DFT results

| Formula | Space group | System | lab value | Theory | Remark | Result |
|---|---|---|---|---|---|---|
| NiCuZnAl | F-43m | (110) face, t_film = 4.1 Å | - | r2SCAN | - | theoretical bandgap 0.00 eV |
| Cu₂CdGeS₃Se | Cm | - | - | HSE06 | - | formation energy from the elements -0.52 eV atom⁻¹ |
| V4AgGaC2 | P-6m2 | (11-20) surface, 4.3 Å film | - | HSE06 | doubtful: it includes the strain energy of another functional's geometry | E_surf 2.40 J/m^2 |
| kesterite Cu₂ZnGeS₄ | I-4 | Cd at the Ge position (Cd(Ge)), substituted fraction x = 1/4 | undoped Cu2ZnGeS4 (I-4): band gap = 2.25 eV (single crystal, spectroscopic ellipsometry at room temperature) | HSE06 | - | theoretical largest eigenvalue gap in the neighborhood of the Fermi level 1.467 eV; theoretical energy gap between occupied and unoccupied states 0.000 eV |
| Ta₂W₅ | R-3m | (0001) face, t_film = 12.9 Å | - | r2SCAN | - | electronic density of states near the Fermi level (within about 0.2 eV) 0.607 states/eV per atom |
| LaRh2B2N | I4/mmm | - | - | r2SCAN | - | a 3.905 Å; lattice parameter c 9.903 Å |
| Ba₂Sr₄Bi₃O₂ | I4/mmm | - | - | PBEsol | - | formation energy from the elements -1.59 eV atom⁻¹ |
| MgRuNiAl | F-43m | (110) face, t_film = 8.4 Å | - | SevenNet-l3i5 (machine-learned potential) | - | E_surf 1.47 J/m^2 |
| CsLiCuAgBr₄ | C2 | - | - | r2SCAN+D3(BJ) | doubtful: it includes the strain energy of another functional's geometry | formation energy from the elements -1.24 eV atom⁻¹ |
| Na4Y2ScInSe8 | C2/m | - | - | r2SCAN | - | m_h* (harmonic average over directions) 0.432 m_0; ΔE_mix vs. P2/m Na₂YScSe₄ and P2/m Na₂YInSe₄ 4.186 meV/atom |
| Na₂Pb₂S₃ | C2/m | - | - | PBEsol | - | V/N 28.3 A^3/atom |
| LiAgMn₂Zr₂S₈ | Imm2 | - | - | BEEF-vdW | not the ground state; doubtful: it includes the strain energy of another functional's geometry | ΔE_mix vs. Imma LiMnZrS₄ and Imma AgMnZrS₄ 0.527 meV/atom |